First-principles data

orthorhombic GaTb<sub>4</sub>SbS<sub>9</sub> (space group Aea2); r2SCAN; lattice parameter along the a axis 13.535 angstrom; unit-cell edge length b 13.895 angstrom; lattice parameter c 14.151 angstrom; vs observed: a = 13.53, b = 13.85, c = 14.05 Å (293 K, diffraction, on the paper's own axes)
A15 AuNb<sub>3</sub>; r²SCAN+rVV10; lattice parameter along the a axis 5.203 angstrom; vs observed: a = 5.203 Å (W3O type (cP8), polycrystal, X-ray diffraction)
orthorhombic Sn<sub>2</sub>Ga<sub>2</sub>S<sub>5</sub> (space group Pna2<sub>1</sub>); PBE0; lattice parameter along the a axis 12.597 angstrom; unit-cell edge length b 6.346 angstrom; lattice parameter c 11.003 angstrom; vs observed: a = 12.41, b = 6.22, c = 10.88 Å (diffraction, on the paper's own axes)
C14 Ru<sub>2</sub>Gd; r²SCAN0; lattice parameter along the a axis 5.255 angstrom; lattice parameter c 9.054 angstrom; vs observed: a = 5.276, c = 8.904 Å (MgZn2 type (C14))
tetragonal LaB<sub>4</sub> (space group P4/mbm); PBE+D3; lattice parameter along the a axis 7.251 angstrom; lattice parameter c 4.152 angstrom; vs observed: a = 7.323, c = 4.181 Å (tetragonal)
PdH (space group Fm-3m); HSE06; lattice parameter along the a axis 4.091 angstrom; vs observed: a = 4.02 Å (diffraction)
hexagonal Co<sub>3</sub>YB<sub>2</sub> (space group P6/mmm); PBE; lattice parameter along the a axis 5.006 angstrom; lattice parameter c 3.009 angstrom; vs observed: a = 5.021, c = 3.025 Å (diffraction)
AlB2-type MnB<sub>2</sub>; optB88-vdW; lattice parameter along the a axis 2.991 angstrom; lattice parameter c 2.993 angstrom; vs observed: a = 3.008 Å (C32)
hexagonal TaPbSe<sub>2</sub> (space group P-6m2); HSE06+D3; lattice parameter along the a axis 3.383 angstrom; lattice parameter c 9.256 angstrom; vs observed: a = 3.44, c = 9.35 Å (diffraction)
orthorhombic MnBaF<sub>4</sub> (space group Cmc2<sub>1</sub>); revPBE; lattice parameter along the a axis 4.300 angstrom; unit-cell edge length b 15.760 angstrom; lattice parameter c 6.150 angstrom; vs observed: a = 4.22 Å (on the paper's own axes)
MgO (space group Fm-3m); revPBE; lattice parameter along the a axis 4.289 angstrom; vs observed: a = 4.2 Å (fcc)
AlB2-type VB<sub>2</sub> (space group P6/mmm); HSE06; lattice parameter along the a axis 2.976 angstrom; lattice parameter c 2.979 angstrom; vs observed: a = 2.998, c = 3.055 Å (C32 (AlB2 type))
orthorhombic InSmBa<sub>2</sub>Se<sub>5</sub> (space group Cmc2<sub>1</sub>); RPBE; lattice parameter along the a axis 4.382 angstrom; unit-cell edge length b 19.699 angstrom; lattice parameter c 13.708 angstrom; vs observed: a = 4.287, b = 18.805, c = 13.25 Å (153 K, diffraction, on the paper's own axes)
CrCl2 (space group Pnnm); r²SCAN-L; lattice parameter along the a axis 6.027 angstrom; unit-cell edge length b 6.776 angstrom; lattice parameter c 3.431 angstrom; vs observed: a = 6.624, b = 5.974, c = 3.488 Å (X-ray powder diffraction, on the paper's own axes)
Rb3Nb2AsSe11 (space group Cc); r2SCAN; lattice parameter along the a axis 15.257 angstrom; unit-cell edge length b 13.575 angstrom; lattice parameter c 10.154 angstrom; unit-cell angle β 99.24 °
C15 Al<sub>2</sub>Ca (space group Fd-3m); PBEsol; lattice parameter along the a axis 7.942 angstrom; vs observed: a = 8.02 Å (C15 Laves)
Heusler MnRu<sub>2</sub>Si; vdW-DF3-opt2; lattice parameter along the a axis 5.879 angstrom; vs observed: a = 5.887 Å (powder)
cubic GaHfNi<sub>2</sub> (space group Fm-3m); BEEF-vdW; lattice parameter along the a axis 6.109 angstrom; vs observed: a = 6.045 Å (diffraction)
Heusler SnHfRu<sub>2</sub>; HSE06; lattice parameter along the a axis 6.385 angstrom
C15 LaPt2 (space group Fd-3m); PBE0; lattice parameter along the a axis 7.806 angstrom; vs observed: a = 7.755 Å (diffraction)
RuSe2 (space group Pa-3); HSE06; lattice parameter along the a axis 5.933 angstrom; vs observed: a = 5.93 Å (C2 (pyrite type), diffraction)
D03 Fe<sub>3</sub>Si; PBE+D3; lattice parameter along the a axis 5.547 angstrom; vs observed: a = 5.64 Å
CsCl-type RuZr; B3LYP; lattice parameter along the a axis 3.286 angstrom; vs observed: a = 3.253 Å (diffraction)
SbSBr (space group Pnma); HSEsol; lattice parameter along the a axis 8.212 angstrom; unit-cell edge length b 3.911 angstrom; lattice parameter c 9.935 angstrom; vs observed: a = 8.2, b = 3.95, c = 9.7 Å (diffraction, on the paper's own axes)